| Crystal | Space group | System | measured | Functional | Remark | Result |
|---|---|---|---|---|---|---|
| intermetallic IrZn6 | Cmmm | - | - | r2SCAN | - | zz component of the Ir electric-field-gradient tensor in its principal axis system 15.1 ×10²¹ V/m²; EFG asymmetry parameter η at the Ir site 0.25; magnitude of C_Q(Ir) 298 MHz; frequency of the uppermost Ir NQR line 151 MHz |
| intermetallic VCoGa2 | P4/mmm | - | - | r²SCAN+SOC | - | Co orbital moment for magnetization along the a axis 0.035 μB; Co orbital moment for magnetization along the c axis 0.039 μB |
| intermetallic Sc4CoPt2 | R-3m | - | - | r2SCAN | - | mean spins by Hirshfeld partitioning (Co) 1.23 μB |
| GeTeSe | P1 | - | - | r²SCAN+rVV10 | - | rms vibrational amplitude of Se in the a direction at 298 K 0.155 Å; Se rms displacement from equilibrium along b, ⟨u_b²⟩^(1/2), at 298 K 0.130 Å; 298 K rms displacement ⟨u_c²⟩^(1/2) of selenium atoms 0.154 Å |
| Tl3IrF7 (thallium iridium fluoride) | Cm | - | - | r²SCAN+rVV10 | - | zz component of the Ir electric-field-gradient tensor in its principal axis system -44.2 ×10²¹ V/m²; EFG asymmetry parameter η at the Ir site 0.03; magnitude of C_Q(Ir) 872 MHz; frequency of the uppermost Ir NQR line 436 MHz |
| CuAm2(SO4)2(TeO3)2 | P-1 | - | - | r²SCAN shifted to the HSE06 gap | - | direct-transition absorption onset at α = 10 × 10⁴ cm⁻¹ 6.38 eV |
| CuScS2 (copper scandium sulfide) | P3m1 | - | band gap = 2.05 eV (powder, diffuse reflection spectroscopy) | GW (G0W0 from r²SCAN) | - | calculated E_gap 2.01 eV |
| intermetallic NiRh4Ir4 | I4/mmm | - | - | r2SCAN | - | zz component of the Ir electric-field-gradient tensor in its principal axis system -5.15 ×10²¹ V/m²; EFG asymmetry parameter η at the Ir site 0.70; magnitude of C_Q(Ir) 102 MHz; frequency of the uppermost Ir NQR line 54.8 MHz |
| CaBi2PdO6 (calcium bismuth palladium oxide) | R3 | - | - | r2SCAN | - | 298 K rms displacement ⟨u_c²⟩^(1/2) of oxygen atoms 0.101 Å; rms vibrational amplitude of oxygen in a direction perpendicular to c at 298 K 0.101 Å |
| KCl2F8 | I422 | - | - | HSE06 | - | magnitude of the largest Cl magnetic moment within atomic spheres 0.17 μB |
| CaC2 (calcium carbide) | I4/mmm | - | - | r2SCAN | - | m_pol (holes) 11 m0 |
| NiCo3Cr8S16 (nickel cobalt chromium sulfide) | R3m | - | - | r2SCAN | - | mean Ni spin moment together with the spin it induces in its surroundings 1.72 μB |
| Y2NiAuAl6 | P4mm | - | - | r2SCAN | - | zz component of the Au electric-field-gradient tensor in its principal axis system 0.86 ×10²¹ V/m²; EFG asymmetry parameter η at the Au site 0.00 |
| tetragonal scheelite BiVO4 | I41/a | Cl substituting for O, under the most favorable growth conditions for the defect | - | r²SCAN with HSE06 band edges | - | defect formation energy E^f for a mid-gap Fermi level 1.01 eV |
| intermetallic FeNi12Cu3 | P4/mmm | - | - | r²SCAN+SOC | - | Fe orbital moment for magnetization along the c axis 0.052 μB; Fe orbital moment for magnetization along the a axis 0.050 μB |
| cubic Hf3N4 | I-43d | O substituting for N, equilibrated with the crystal's decomposition phases | - | r²SCAN with HSE06 band edges | further charges may be stable | defect formation energy E^f for a mid-gap Fermi level 0.96 eV |
| BaCu2P4 (barium copper phosphide) | Fddd | electron carriers | - | HSE06+SOC | - | absolute Seebeck coefficient S(T = 300 K) at doping level N = 1e+18 cm⁻³ 0 uV/K |
| HfVTe4 | P2/m | - | - | r²SCAN+SOC | - | Hf orbital magnetic moment (spin quantization axis along [1 0 0.35]) -0.005 μB; V orbital magnetic moment (spin quantization axis along [1 0 0.35]) -0.010 μB; orbital magnetic moment of hafnium with spins along the b axis 0.009 μB; orbital magnetic moment of vanadium with spins along the b axis 0.006 μB |
| double perovskite Ba2InNbO6 | - | vacancy on the O sublattice, under the most favorable growth conditions for the defect | - | r²SCAN with HSE06 band edges | further charges may be stable | defect formation energy E^f for a mid-gap Fermi level 0.47 eV |
| MnSe2Br | C2/m | - | - | r²SCAN+SOC | - | Mn orbital magnetic moment (spin quantization axis along [1 0.27 0.95]) 0.034 μB; Br orbital magnetic moment (spin quantization axis along [1 0.27 0.95]) -0.006 μB; Mn orbital magnetic moment (spin quantization axis along [−0.03 1 0]) 0.033 μB; Br orbital magnetic moment (spin quantization axis along [−0.03 1 0]) -0.005 μB |
| K2ZnGe2O6 | C2221 | - | - | r2SCAN | - | rms vibrational amplitude of K in the a direction at 298 K 0.146 Å; K rms displacement from equilibrium along b, ⟨u_b²⟩^(1/2), at 298 K 0.163 Å; 298 K rms displacement ⟨u_c²⟩^(1/2) of potassium atoms 0.153 Å; rms vibrational amplitude of Zn in the a direction at 298 K 0.107 Å; Zn rms displacement from equilibrium along b, ⟨u_b²⟩^(1/2), at 298 K 0.090 Å; 298 K rms displacement ⟨u_c²⟩^(1/2) of zinc atoms 0.096 Å |
| MgGe2O5 | P-1 | Al substituting for Ge, 1b lattice site, (x, y, z) = (0, 0, 0.5), growth limit where this defect forms most easily | - | r²SCAN with HSE06 band edges | further charges may be stable | defect formation energy E^f for a mid-gap Fermi level 0.51 eV |
| CsFe(CO3)2 | R-3 | - | - | r²SCAN+SOC | - | μ_orb of Fe (spins ∥ [2 3 −3]) 0.016 μB; Fe orbital magnetic moment (spin quantization axis along [0.01 1 0.04]) 0.015 μB |
| Ca3LaP2N | Immm | holes | - | HSE06+SOC | - | absolute Seebeck coefficient S(T = 300 K) at doping level N = 1e+18 cm⁻³ 499 uV/K; absolute Seebeck coefficient S(T = 300 K) at doping level N = 1e+19 cm⁻³ 306 uV/K; absolute Seebeck coefficient S(T = 300 K) at doping level N = 1e+20 cm⁻³ 140 uV/K; absolute Seebeck coefficient S(T = 300 K) at doping level N = 1e+21 cm⁻³ 45 uV/K |
| Pna21 BiInO3(100) on Cmce KO(110) | - | - | - | r²SCAN+rVV10 with HSE06 band edges | - | CBM of BiInO3 relative to KO -1.37 eV |
| Tl2SbBr5 | C2 | - | - | r²SCAN+rVV10 shifted to the HSE06 gap | - | α_dir(589 nm) 6.6 per μm |
| BP (111)B grown on V2O5 (001) | - | - | - | r²SCAN+rVV10 | - | interface separation energy 1.24 J/m^2; closest atomic contact across the interface 1.34 Å; interfacial dipole energy -2.26 eV |
| HfTi2Te4 | C2/m | - | - | r²SCAN+SOC | - | anisotropy constant K 0.19 MJ/m³; magnetocrystalline energy 0.10 meV per magnetic atom |
| Sc4MgIr5 | P4/mmm | - | - | r2SCAN | - | hyperbolic window width 0.00 eV |
| Ba4RhCl3 (barium rhodium chloride) | P2/c | - | - | r²SCAN+rVV10 | - | total magnetic moment per atom 0.00 μB per atom |
| Na3InCl6 (sodium indium chloride) | P-31c | holes | - | HSE06+SOC | The holes are so heavy that they may hop rather than move in bands, which the calculation assumes | absolute Seebeck coefficient S(T = 600 K) at doping level N = 1e+18 cm⁻³ 872 uV/K; absolute Seebeck coefficient S(T = 600 K) at doping level N = 1e+19 cm⁻³ 674 uV/K; absolute Seebeck coefficient S(T = 600 K) at doping level N = 1e+20 cm⁻³ 476 uV/K; absolute Seebeck coefficient S(T = 600 K) at doping level N = 1e+21 cm⁻³ 278 uV/K |
| Ba8NiAu2 | C2/m | - | - | r2SCAN | - | average atomic basin volume of barium from Bader analysis 47.4 Å^3; average atomic basin volume of nickel from Bader analysis 44.6 Å^3; average atomic basin volume of gold from Bader analysis 53.4 Å^3 |